| Formula | Symmetry | Case | lab value | Theory | Remark | Result |
|---|---|---|---|---|---|---|
| trigonal SnSi2Ge3 | #156 | B_Si (site 2 of 2), 1 in 8 | - | PW91 | doubtful: it includes the strain energy of another functional's geometry | ΔE_sub 0.93 eV |
| tetragonal zinc dichloride | #122 | (110)-oriented surface, 7.8 Å film | - | HSE06@PBE | - | calculated energy band gap 5.36 eV |
| HfNbZr4Ti2Si8 | Pm | - | - | WC | - | density of states within about 0.4 eV of the Fermi energy 0.380 states/eV per atom |
| 3R-copper indium oxide | - | - | volume 13.60 Å³/atom (diffraction) | GGA-PBE | - | average volume per atom 14.1 A^3/atom |